When a neutral Ge-on-Te antisite in a sheet of GeTe (32-atom cell) is calculated with HISS, the calculated widest gap near the Fermi level is 1.554 eV and the calculated gap between filled and empty levels is 1.554 eV. We ran DFT (r2SCAN) on a neutral sulfur vacancy defect (site 5 of 8) in a sheet of HfNbSn2S8 (periodic cell with 36 atoms) and found that its density of states within about 0.4 eV of the Fermi level is 0.255 states/eV per atom. We ran DFT (r2SCAN) on P substituting for Si (site 1 of 2) in CsSiTe3 (Cc) (1 in 8) and found that its lattice constant a is 8.522 Å, its lattice constant b is 14.18 Å, its lattice constant c is 13.60 Å, its mean distance from the doped site to its 4 nearest neighbours is 2.602 Å and its change in volume per atom is -0.634 %. When a zirconium-for-tantalum substitution (3-fold site) in Ta2NbMoC3 (R3m) (1 out of 8) is calculated with r2SCAN+rVV10, the substitution energy is -0.3 eV. In experiments on undoped MoO3 (Pnma), the band gap is 2.8 eV (powder, diffuse reflectance). We ran hybrid DFT (HSE06) on a vanadium-for-molybdenum substitution in α-MoO3 (with 25% vanadium) and found that its calculated widest gap near the Fermi level is 0.815 eV, its calculated gap between filled and empty levels is 0.000 eV, its net spin moment of the cell is 1 μB and its largest spin moment on one atom is 0.620 μB. When WMo3ReS10 (Cm) is calculated with BEEF-vdW, the density of states within about 0.4 eV of the Fermi level is 0.427 states/eV per atom. When Ti2MoCu (P4/mmm) is calculated with hybrid DFT (HSE06) (remark: doubtful: it includes the strain energy of another functional's geometry), the formation energy is -0.1 eV/atom. When a manganese-for-molybdenum substitution (next to 2 Cu, 8 Mo and 4 Ru) in Mo2RuCu (P4mm) (1 out of 16) is calculated with DFT-PBEsol, the substitution energy is 0.4 eV. We ran HSE12s on the (110) face of SrAu2Ge2 (P4/nmm) (slab thickness = 8.9 Å) (remark: doubtful: it includes the strain energy of another functional's geometry) and found that its surface energy is 0.8 J/m2. When In substituting for Ge in Sc4Ge3 (I-43d) (1 in 12) is calculated with LAK (remark: doubtful: it includes the strain energy of another functional's geometry), the substitution energy is 1.5 eV. When a carbon-for-oxygen substitution (next to 2 Cu) in Sr2CuO3 (Immm) (with 6.67% carbon) is calculated with DFT-PBEsol, the density of states within about 0.4 eV of the Fermi level is 0.244 states/eV per atom. We ran hybrid DFT (HSE06) on Ag2PbBr4 (C2/m) and found that its calculated band gap is 3.5 eV. We ran hybrid DFT (HSE06) on a potassium-for-calcium substitution in BaCaCuBiO5 (P4mm) (1 out of 4) and found that its density of states within about 0.4 eV of the Fermi level is 0.052 states/eV per atom, its spin polarisation near the Fermi level is 11.88 % and its largest spin moment on one atom is 0.743 μB. When tetragonal DyOCl is calculated with PET-OMat-S (machine-learned potential), the volume is 17 Å³/atom. We ran SevenNet-0 (machine-learned potential) on neutral bromine on the chlorine site in InClBr2 (C2) (32-atom host supercell, chemical potentials taken from the elemental phases) (remark: doubtful: it includes the strain energy of another functional's geometry) and found that its formation energy is 0.4 eV. We ran DFT (r2SCAN) on the (11-20) face of Zn3S2Te (P3m1) (slab thickness = 7.9 Å) and found that its electron affinity is 3.4 eV. We ran r2SCAN+SOC on a neutral Si vacancy (site 3 of 3) in Si3CGe2 (Cm) (36-atom cell, from the pure elements) and found that its formation energy is 3.3 eV. We ran DFT (r2SCAN) on the (100) face of high-temperature BaGeO3 (slab thickness = 6.8 Å) and found that its electron affinity is 1.4 eV. When Ca2TiPb3O10 (P-1) is calculated with LDA+U (remark: doubtful: it includes the strain energy of another functional's geometry), the energy of mixing from CaTi2O5 and CaPb2O5 in the P-1 structure is 14.83 meV/atom. We ran DD-RSH-CAM on a zinc-for-magnesium substitution in Li2MgBr4 (Cmmm) (1 out of 8) and found that its calculated widest gap near the Fermi level is 6.950 eV and its calculated gap between filled and empty levels is 6.950 eV. We ran DFT (r2SCAN) on Zn substituting for Ni (site 1 of 2) in La4Ni3O8 (I4/mmm) (1 in 6) and found that its lattice constant a is 3.984 Å, its lattice constant c is 26.06 Å, its mean distance from the doped site to its 4 nearest neighbours is 1.997 Å and its change in volume per atom is 1.758 %. We ran DFT-PBEsol on Hf3Zr3AuSb2 (P-62m) and found that its lowest optical phonon at the zone centre (negative if imaginary) is 85.68 cm⁻¹. We ran vdW-DF-cx on PdTe (R-3m) and found that its density of states within about 0.4 eV of the Fermi level is 0.517 states/eV per atom. We ran PET-OMAD-S (machine-learned potential) on BaYAg2 (P4/mmm) and found that its elastic constant C44 is 15.00 GPa, its Poisson's ratio (Hill average) is 0.313, its longitudinal speed of sound in a polycrystal is 3.077 km/s, its transverse speed of sound in a polycrystal is 1.605 km/s and its elastic Debye temperature is 178.1 K. When the (110) face of V3Cr5 (P4/mmm) (slab thickness = 10.1 Å) is calculated with HISS (remark: doubtful: it includes the strain energy of another functional's geometry), the surface energy is 3.6 J/m2. When bulk Nb3Br8 (layer-dimerized low-temperature phase, R-3m) is measured, the optical gap is 0.37 eV (single crystal, FTIR transmission spectroscopy). When a sheet of Nb3Br8 (P-3m1) (1 layer) is calculated with HSE06+D3(BJ), the calculated band gap is 0.0 eV. When a cadmium-for-platinum substitution in Cu3Au-type Pt3In (1 out of 24) is calculated with DFT-PBEsol, the density of states within about 0.4 eV of the Fermi level is 0.622 states/eV per atom. We ran PET-MAD-S 1.6 (machine-learned potential) on the (010) surface of ScPtGa (Pnma) (4.3 Å film) and found that its surface energy is 1.6 J/m2. We ran hybrid DFT (HSE06) on Mg2Ru2Sn (P4/mbm) and found that its density of states within about 0.2 eV of the Fermi level is 0.607 states/eV per atom. We ran DFT-PBEsol on CrAl4 (I4/m) and found that its bulk modulus is 119 GPa. When the (101) face of Sc2Sb (P4/nmm) (slab thickness = 7.3 Å) is calculated with PET-OMat-S (machine-learned potential), the surface energy is 1.3 J/m2. When Na substituting for Sr in SrCaGa4 (F-43m) (25% Na) is calculated with hybrid DFT (HSE06), the density of states within about 0.4 eV of the Fermi level is 0.394 states/eV per atom.